orthorhombic ordered W<sub>0.5</sub>Mo<sub>0.5</sub> (#65), (010) facet, t<sub>film</sub> = 9.0 Å
functional: EAM (force field)
surface energy: 2.38 J m⁻²

trigonal Pd<sub>2</sub>In<sub>3</sub> (#164)
functional: DFT (PBEsol)
remark: doubtful
density of electronic states g(E) within roughly 0.4 eV on either side of the Fermi level: 0.343 states/eV per atom

MnZn (Pm-3m), (110) surface, 10.4 Å film
functional: DFT (LDA)
density of electronic states g(E) within roughly 0.2 eV on either side of the Fermi level: 0.791 states/eV per atom
spin polarisation near the Fermi level: -48.44 %
maximum site-projected spin moment: 3.675 Bohr magnetons

zinc-blende ZnSe (F-43m)
functional: DFT (PBEsol)
cell volume per atom: 22.4 A^3/atom
observed: volume 22.55 Å³/atom (diffraction)

cubic BN (#216), (110) facet, t<sub>film</sub> = 6.4 Å
functional: DFT (r2SCAN)
average nearest-neighbor distance ⟨d<sub>NN</sub>⟩: 1.508 Å
film thickness measured between the outermost atomic centers: 5.115 Å
closest atom–atom distance: 1.454 Å

tetragonal In<sub>2</sub>BAlN<sub>4</sub> (#82)
functional: DFT (PBEsol)
computed energy gap: 1.44 eV

3R-TaSe2 (R3m), sheet, 4 layers
functional: DFT (LDA)
work function Φ: 5.51 eV
observed: TaSe2 (P63/mmc): work function 5.5 eV (film, 4 layers, in-situ ultraviolet photoemission)

hexagonal PbSi<sub>2</sub>C<sub>3</sub> (#186), neutral carbon vacancy (next to 4 Si), 36-atom host supercell
functional: DFT (PBEsol)
average outward displacement of the defect's nearest neighbors: 0.014 Å
displacement d<sub>max</sub> of the most displaced host atom: 0.243 Å

cubic Ge (#206)
functional: PET-MAD-S 1.6 (machine-learned potential)
cell volume per atom: 21.2 A^3/atom
observed: Ge (Fd-3m): volume 22.63 Å³/atom (298 K, diffraction)

monoclinic ordered Mg<sub>0.5</sub>Zn<sub>0.5</sub>O (#12), (010) facet, t<sub>film</sub> = 6.0 Å
functional: RPBE
computed energy gap: 1.25 eV
observed: Mg0.5Zn0.5O (alloy): band gap 4.5 eV (film, metastable solid solution)

orthorhombic VNbS<sub>4</sub> (#65), (100) facet, t<sub>film</sub> = 8.2 Å
functional: DFT (PBEsol)
surface energy: 0.45 J m⁻²

orthorhombic Mo<sub>3</sub>Al (#71), (010) facet, t<sub>film</sub> = 6.6 Å
functional: DFT (PBEsol)
surface energy: 2.70 J m⁻²

willemite-II Si3N4 (I-43d), In substituting for Si, 1 in 12
functional: DFT (PBE)
a: 6.591 Å
mean distance between the dopant and its 4 nearest neighbours: 2.084 Å
change in average atomic volume: 4.802 %

Ti4Co4SbAs3 (P-43m)
functional: DFT (PBE)
remark: doubtful
static relative permittivity: 31.0

orthorhombic TiNbGe<sub>4</sub> (#22), (110) facet, t<sub>film</sub> = 4.3 Å
functional: PET-OMAD-S (machine-learned potential)
surface energy: 1.55 J m⁻²

Pb3Si2C (I-4m2), (100) surface, 6.2 Å film
functional: RPBE
remark: doubtful: it includes the strain energy of another functional's geometry
surface energy: 0.09 J m⁻²

orthorhombic PbBr<sub>2</sub> (#64), two-dimensional (2D) nanosheet, layer count 2
functional: rev-vdW-DF2
average nearest-neighbor distance ⟨d<sub>NN</sub>⟩: 3.057 Å
distance between the outermost atomic planes: 9.928 Å
average interlayer distance d: 6.523 Å

AlVC2 (R3m), neutral H interstitial, 28-atom cell, from the pure elements
functional: revPBE
remark: doubtful: it includes the strain energy of another functional's geometry
formation enthalpy: 0.51 eV

orthorhombic ordered CaSn<sub>0.5</sub>Ge<sub>0.5</sub> (#38), (010) facet, t<sub>film</sub> = 7.1 Å
functional: DFT (PBE)
computed energy gap: 0.00 eV

SrIn2SbP (P63mc), (11-20) surface, 8.8 Å film
functional: DFT (PBE)
average nearest-neighbor distance ⟨d<sub>NN</sub>⟩: 2.732 Å
film thickness measured between the outermost atomic centers: 7.471 Å
closest atom–atom distance: 2.526 Å

orthorhombic BiCrS<sub>2</sub>Br<sub>2</sub> (#25), two-dimensional (2D) nanosheet, layer count 1
functional: rev-vdW-DF2
formation energy: -0.65 eV/atom

tetragonal TiAg (#129), neutral carbon interstitial, 32-atom host supercell, Ag-rich regime
functional: DFT (r2SCAN)
remark: doubtful: it includes the strain energy of another functional's geometry
formation enthalpy: -0.07 eV

hexagonal InAlO<sub>3</sub> (#194)
functional: r2SCAN+rVV10
cell volume per atom: 10.8 A^3/atom

monoclinic Na<sub>6</sub>BiSbO<sub>8</sub> (#3)
functional: LAK
remark: doubtful: it includes the strain energy of another functional's geometry
mixing energy relative to Na<sub>3</sub>BiO<sub>4</sub> and Na<sub>3</sub>SbO<sub>4</sub> in the P2/c structure: 0.905 meV per atom